First-principles data

According to DFT (LDA), monoclinic N3NbTaZr (space group C2/c, no. 15) (uniaxial [001] strain of +0.5%) has a V/N of 10.8 Å³/atom.

According to DFT-PBEsol, GaN has a calculated bandgap of 1.88 eV. Experimentally, GaN (P63mc) has a band gap of 3.4 eV (2H).

At the r²SCAN+D3(BJ) level, monoclinic Mo4S4SeTe3 (space group Pm, no. 6) (under biaxial strain of +1% in the (001) plane) shows a CBM effective mass of 0.69 mₑ.

According to DFT (LDA), orthorhombic Ga4N3P (space group Imm2, no. 44) has a V/N of 13.3 Å³/atom.

At the DFT-PBEsol level, rhombohedral B2CS (space group R3m, no. 160) (at p = 4.5 GPa) (remark: without LO-TO splitting) shows an ω_max(Γ) of 1059 1/cm.

At the DFT-PBEsol level, monoclinic O6V2Zn (space group C2, no. 5) (uniaxially strained by +1.5% along [001], zero transverse strain) shows a calculated bandgap of 2.51 eV. Measurements on O6V2Zn (C2) find an optical gap of 2.09 eV (from a Tauc plot for an indirect gap, at an unstated temperature, by diffuse reflectance, on a powder).

At the HSE06@PBE level, KF (space group Fm-3m) (at 5 GPa) shows a calculated smallest direct gap of 8.976 eV. Experimentally, KF (rocksalt, Fm-3m) at ambient pressure has a band gap of 10.7 eV.

At the SevenNet-0 (machine-learned potential) level, α-MnO4S (uniaxial [010] strain of +0.8%) shows a V/N of 12.7 Å³/atom. Experimentally, unstrained MnO4S (Cmcm) has a volume of 12.09 Å³/atom (diffraction).

At the DFT-PBE level, hexagonal N5Nb3Ta2 (space group P-6m2, no. 187) (under biaxial strain of -1.5% in the (0001) plane) (remark: without LO-TO splitting) shows an ω_max(Γ) of 619 1/cm.

At the DFT-PBEsol level, monoclinic MoSi6VZr (space group P2, no. 3) (under biaxial strain of +1.6% in the (001) plane) shows a V/N of 14.3 Å³/atom.

At the r²SCAN+rVV10 level, trigonal SSeTi (space group P3m1, no. 156) shows a DOS near E_F (about ±0.4 eV) of 0.262 states/eV per atom.

At the DFT-r2SCAN level, trigonal AlGaN2 (space group P3m1, no. 156) shows a unit cell dimension a of 3.145 Å, a unit-cell parameter c of 5.096 Å, a D_calc of 4.744 g/cm3 and a mean distance to the closest neighbouring atom of 1.905 Å.

At the DFT-PBE level, monoclinic PtSi4Ti3 (space group Pm, no. 6) shows a DOS near E_F (about ±0.2 eV) of 0.639 states/eV per atom.

At the PET-OMat-S (machine-learned potential) level, half-Heusler AuMnSn shows a wavenumber of the lowest-lying optical phonon at the Brillouin zone centre (negative if imaginary) of 139.8 1/cm.

At the PBE+D3(BJ) level, monoclinic Pt2SSe7Ta2 (space group Pm, no. 6) (under biaxial strain of +2.25% in the (001) plane) shows a longest Pt–neighbour distance in the first coordination sphere of 3.109 Å and an ε_⊥ (normal to the (001) plane) of -2.153 %.

At the DFT-PBE level, orthorhombic Mo2W5 (space group Fmmm, no. 69) shows a calculated bandgap of 0.00 eV.

According to DFT-PBE, hexagonal GeMoPd (space group P-62m, no. 189) has a V/N of 15.5 Å³/atom.

At the SevenNet-l3i5 (machine-learned potential) level, C36 Co2Ti (space group P63/mmc, no. 194) (uniaxial [0001] strain of -2%) shows a V/N of 12.2 Å³/atom. As measured, unstrained Co2Ti (Fd-3m) has a volume of 12.55 Å³/atom (diffraction).

At the DFT-PBEsol level, HfSiO4 (space group Ima2) (at 3 GPa) shows a CBM effective mass of 0.94 mₑ.

According to PBE+D3(BJ), t-Se (uniaxial [11-20] strain of +0.8%) has a V/N of 24.3 Å³/atom. When unstrained Se (P3121) is measured, the volume is 27.26 Å³/atom (diffraction).

At the WC level, tetragonal Hf5N6W (space group P4/mmm, no. 123) shows a calculated bandgap of 0.00 eV.

At the DFT-PBEsol level, monoclinic Al12AsBiP6Sb4 (space group Cm, no. 8) shows a calculated bandgap of 0.46 eV.

At the DFT (LDA) level, tetragonal Na3NbO8 (space group I-42m, no. 121) (remark: doubtful: it includes the strain energy of another functional's geometry) shows a heat of formation of -1.61 eV per atom.

According to MACE-MPA-0 (machine-learned potential), tetragonal RuSiSm (space group P4/nmm, no. 129) (under biaxial strain of +0.8% in the (001) plane) has a strain energy per atom of 1.657 meV atom⁻¹ and an average of the two in-plane principal stresses (tension taken as positive) of 1.644 GPa.